Computed values

Q: What does r²SCAN give for ZrTi2Mo2N5 (#12)?
A: The average volume per atom is 10.4 A^3/atom.

Task: estimate the PBE result for KNaLi2Se2 (#99).
Answer: average volume per atom 22.9 A^3/atom

Q: What does PBEsol give for ScAlN2 (#166)?
A: The average volume per atom is 9.7 A^3/atom.

Task: estimate the PET-OMat-S (machine-learned potential) result for HfN (#194).
Answer: average volume per atom 12.1 A^3/atom
When HfN (Fm-3m) is measured, the volume is 11.53 Å³/atom (diffraction).

Task: estimate the PBE result for TiSi (#65) (+0.8% (010) biaxial strain).
Answer: average volume per atom 14.6 A^3/atom

Q: What does PBEsol give for LiVS2 (#12)?
A: The average volume per atom is 14.5 A^3/atom.
As measured, LiVS2 (P-3m1) has a volume of 15.19 Å³/atom (diffraction).

Q: What does AM05 give for CdZnS2 (#156) (+1.2% (0001) biaxial strain)?
A: The average volume per atom is 22.4 A^3/atom.

Q: What does PBEsol give for Cd2SSe (#156)?
A: The average volume per atom is 26.5 A^3/atom.

Q: What does PBE+D3(BJ) give for GeOS (#129)?
A: The average volume per atom is 13.5 A^3/atom.

Q: What does PBE+U give for Gd3Ni6Ga2 (#229)?
A: The average volume per atom is 16.3 A^3/atom.

Task: estimate the MACE-MPA-0+D3(BJ) (machine-learned potential) result for WMoSe4 (Pmmn) (-1% uniaxial strain along [010]).
Answer: average volume per atom 20.4 A^3/atom

Task: estimate the GFN1-xTB (tight binding) result for Bi2Se (#164) (+1% (0001) biaxial strain) (remark: doubtful: it relaxed to a cell whose proportions differ from the given one's by over 8%).
Answer: average volume per atom 28.5 A^3/atom

Q: What does rigid-ion Morse (force field) give for 2H-CuAlO2 (P63/mmc) (at 8 GPa)?
A: The average volume per atom is 9.4 A^3/atom.
When CuAlO2 (P63/mmc) at ambient pressure is measured, the volume is 9.99 Å³/atom (diffraction).

Task: estimate the PET-OMat-S (machine-learned potential) result for CuIn2PS2 (#119) (pressure: 3 GPa).
Answer: average volume per atom 22.3 A^3/atom

Task: estimate the PET-OMAD-S (machine-learned potential) result for YVB4 (#47).
Answer: average volume per atom 9.7 A^3/atom

Task: estimate the MACE-MPA-0 (machine-learned potential) result for cubic BaZrO3 (#221) (initial symmetry R3m).
Answer: average volume per atom 15.4 A^3/atom
Experiment gives it a volume of 14.73 Å³/atom (diffraction).

Task: estimate the rVV10 result for InHgB2C2 (#164).
Answer: average volume per atom 13.3 A^3/atom

Q: What does PBEsol give for SnGe2N4 (#74) (+2% (001) biaxial strain)?
A: The average volume per atom is 11.3 A^3/atom.

Task: estimate the PBEsol result for In2GaAlO6 (P-6m2) (-0.75% biaxial strain in the (0001) plane).
Answer: average volume per atom 11.1 A^3/atom

Task: estimate the PBE+D3(BJ) result for CuSnO2 (#99).
Answer: average volume per atom 15.5 A^3/atom

Q: What does MACE-MPA-0 (machine-learned potential) give for alpha-Ca (pressure: 2 GPa)?
A: The average volume per atom is 38.3 A^3/atom.
Experimentally, Ca (Fm-3m) at ambient pressure has a volume of 43.63 Å³/atom (299 K, diffraction).

Task: estimate the PET-OMat-S (machine-learned potential) result for RhCo4Ni (#156) (+1.5% strain applied along the [1-100] axis).
Answer: average volume per atom 11.6 A^3/atom

Task: estimate the PET-OMat-S (machine-learned potential) result for In3Ga (#65).
Answer: average volume per atom 25.3 A^3/atom

Task: estimate the LDA result for CdHgTe2 (#156).
Answer: average volume per atom 33.4 A^3/atom